Computed values

As measured, Cs3Bi2Br9 (P-3m1) has an optical gap of 2.84 eV (at the exciton peak, at room temperature, by spectroscopic ellipsometry, on a single crystal). Cs3Bi2Br9 in P-3m1 (+3% biaxial strain in the (0001) plane, other dimensions held) was studied in HSE06, where its computed band gap equals 3.38 eV.
Within mTASK, LiTaPtHg in #216 is found to have a computed band gap of 1.46 eV.
Experimentally, LiGaS2 (Pna21) has a band gap of 4.15 eV. lithium gallium sulfide in #122 was studied in rSCAN, where its computed band gap equals 3.61 eV.
Experiment gives unstrained Ba2CdTeO6 (I4/m) a band gap of 3.3 eV (powder, diffuse reflectance). Ba2CdTeO6 in R-3 (+1.2% biaxial strain in the (0001) plane) was studied in HSE06, where its computed band gap equals 2.84 eV.